Computed values

Experimentally, SrGe2 (P-3m1) has a volume of 25.11 Å³/atom (diffraction). When strontium digermanide (SrGe2) (Pnma, no. 62) is calculated with r²SCAN, the volume is 27.1 Å³/atom. When hexagonal yttrium indium oxide (P63cm, no. 185) is calculated with r²SCAN, the density is 5.97 g/cm³, the energy above competing phases is 4 meV/atom and the cohesive energy is 5.87 eV/atom. When Cs2HgNiCl6 (Fm-3m, no. 225) is calculated with r2SCAN+rVV10, the largest atomic moment is 1.54 μB, the magnetisation is 0.00 T and the lead of parallel spins over the best other order is -61.7 meV per magnetic atom. When RbScSe2 (R-3m) is calculated with HSEsol, the magnetic moment is 0.00 μB/atom. We ran r²SCAN on La2Co15Al2 (R-3m, no. 166) and found that its largest atomic moment is 1.83 μB, its magnetisation is 1.06 T, its size of the spin polarisation at Fermi level is 47 % and its lead of parallel spins over the best other order is 162 meV per magnetic atom. When ZrMo3 (Pm-3n, no. 223) is calculated with r²SCAN, the density is 9.07 g/cm³, the energy above competing phases is 354 meV/atom, the cohesive energy is 5.39 eV/atom and the states at Fermi level is 1.01 per eV per atom. When Ca4BiBr5 (C2/m, no. 12) is calculated with r2SCAN+rVV10 (remark: the crystal is unstable), the energy to give off solid Br is 3.39 eV per Br atom. When LiAc3SnS7 (P63) is calculated with r2SCANh, the calculated least direct gap is 3.43 eV, the calculated band gap with spin-orbit coupling is 3.22 eV, the density is 5.64 g/cm³ and the energy above competing phases is -44 meV/atom.